Simulation summary

compound; symmetry; system; functional; atomic volume [Å3/atom]; observed
ordered Ba0.5Sr0.5ZrO3; Amm2; (100) in-plane biaxial strain of -3%; GGA-PBEsol; 13.8; -
ordered Ga0.5Al0.5N; Pm; -; GGA-PBEsol; 10.9; -
MnP-type NiGe; -; +1% [010] uniaxial strain; GGA-PBE; 13.8; unstrained NiGe (Pnma): volume 13.40 Å³/atom (diffraction)
orthorhombic CuSe; -; +2.25% [001] uniaxial strain; PET-MAD-S 1.6 (machine-learned potential); 20.1; unstrained CuSe (P63/mmc): volume 19.31 Å³/atom (diffraction)
InB3N2P2; Cm; -; PBE+D3(BJ); 12.9; -
Mo4Nb; R-3m; -; GGA-PBE; 16.8; -
ordered PbZr0.5Ti0.5O3; Pmm2; (001) in-plane biaxial strain of +3.6%; SevenNet-l3i5 (machine-learned potential); 14.7; -
ferroelectric TaLiO3; R3c; -; SevenNet-0 (machine-learned potential); 10.9; volume 10.56 Å³/atom (diffraction)